Simulation summary

TPSS predicts that a 2D sheet of Hf₄Se₃S₅ has an electron affinity (EA) of 5.17 eV. DFT-HSE06 gives the (001) surface of SnS2 (space group Fd-3m) (7.8 Å film) an electron affinity (EA) of 4.65 eV. As measured, SnS2 (2H polytype, hexagonal layered, P-3m1) has an electron affinity of 4.16 eV (single crystal, (001) face, 300 K, IPES and XPS secondary electron cut-off).